Simulation summary

SevenNet-0 (machine-learned potential) gives N4Nb2RuTi (P-3m1) (remark: without LO-TO splitting) a highest optical phonon frequency at Γ of 572 cm^-1.
r2SCAN predicts that rock-salt yttrium(III) nitride (shear strain of +1.2% between the [001] and [110] directions) (remark: without LO-TO splitting) has a highest optical phonon frequency at Γ of 201 cm^-1.
HSE06+D3(BJ) predicts that Au2BrI (P-421m) (+0.5% uniaxial strain along [110]) (remark: doubtful: it relaxed to a cell whose proportions differ from the given one's by over 8%; without LO-TO splitting) has a highest optical phonon frequency at Γ of 239 cm^-1.
PET-OMAD-S (machine-learned potential) gives Ge3LaNi (I4mm) (remark: without LO-TO splitting) a highest optical phonon frequency at Γ of 256 cm^-1.
r2SCAN gives Cs2PtS2 (Immm) (remark: without LO-TO splitting) a highest optical phonon frequency at Γ of 343 cm^-1.
MACE-MPA-0 (machine-learned potential) predicts that TaIr4Al5 (P4/mmm) (remark: without LO-TO splitting) has a highest optical phonon frequency at Γ of 390 cm^-1.
PBEsol predicts that S4Sc2Sr (I422) (at the lattice parameters of SrAl2S4) (remark: without LO-TO splitting) has a highest optical phonon frequency at Γ of 459 cm^-1.
PBEsol predicts that BaSrMo2O8 (Pm) (-1.6% biaxial strain in the (100) plane) (remark: without LO-TO splitting) has a highest optical phonon frequency at Γ of 913 cm^-1. As measured, unstrained BaSrMo2O8 (alloy, I41/a) has a highest zone-centre phonon of 892 cm⁻¹ (FT-Raman).
PBEsol predicts that CoO6PbRu (P312) (remark: without LO-TO splitting) has a highest optical phonon frequency at Γ of 663 cm^-1.
PBEsol predicts that Ge3O8Si (P-4) (biaxial ε∥ = -1.2%, (001) plane) (remark: without LO-TO splitting) has a highest optical phonon frequency at Γ of 1009 cm^-1.
PBEsol predicts that AlGa3NP3 (Amm2) (remark: without LO-TO splitting) has a highest optical phonon frequency at Γ of 461 cm^-1.
PBEsol predicts that Au2PdZn (I-4m2) (at the lattice parameters of NiAu2Zn) (remark: without LO-TO splitting) has a highest optical phonon frequency at Γ of 207 cm^-1.
rev-vdW-DF2 gives BrCl2Tl (Cm) (remark: without LO-TO splitting) a highest optical phonon frequency at Γ of 226 cm^-1.
r2SCAN gives Ba2CaB2Te2Se4 (P-1) (remark: without LO-TO splitting) a highest optical phonon frequency at Γ of 734 cm^-1.
MACE-MPA-0+D3(BJ) (machine-learned potential) predicts that Ba2InBiO6 (Fm-3m) (remark: without LO-TO splitting) has a highest optical phonon frequency at Γ of 689 cm^-1.
LDA predicts that diindium pentatelluride (In2Te5) (C2/m) (remark: without LO-TO splitting) has a highest optical phonon frequency at Γ of 200 cm^-1.
r2SCAN gives SSe3Zn4 (Cm) (under biaxial strain of -1.5% in the (001) plane, other dimensions fixed) (remark: without LO-TO splitting) a highest optical phonon frequency at Γ of 316 cm^-1.
HSE12 gives AlAuHf (P63/mmc) (at the lattice parameters of NbAuAl) (remark: without LO-TO splitting) a highest optical phonon frequency at Γ of 350 cm^-1.
HSE06 gives Al3NbRh2 (P4/mmm) (biaxial ε∥ = -2%, (001) plane) (remark: without LO-TO splitting) a highest optical phonon frequency at Γ of 413 cm^-1.
r2SCAN gives Al3GaP3Sb (Pmm2) (at the lattice parameters of GaAl3P3As) (remark: without LO-TO splitting) a highest optical phonon frequency at Γ of 472 cm^-1.
MACE-MPA-0 (machine-learned potential) predicts that Al2BaO6Pb (R-3) (remark: without LO-TO splitting) has a highest optical phonon frequency at Γ of 552 cm^-1.
r2SCAN gives C3Ge5 (Cm) (biaxial ε∥ = -1%, (001) plane) (remark: without LO-TO splitting) a highest optical phonon frequency at Γ of 918 cm^-1.
PBEsol gives C4MoSnW2 (P3m1) (remark: without LO-TO splitting) a highest optical phonon frequency at Γ of 747 cm^-1.
vdW-DF-C09 predicts that SrPb2Bi (P4/mmm) (+1.6% biaxial strain in the (110) plane) (remark: doubtful: the differences between the cells may be largely numerical noise or rounding; without LO-TO splitting) has a highest optical phonon frequency at Γ of 133 cm^-1.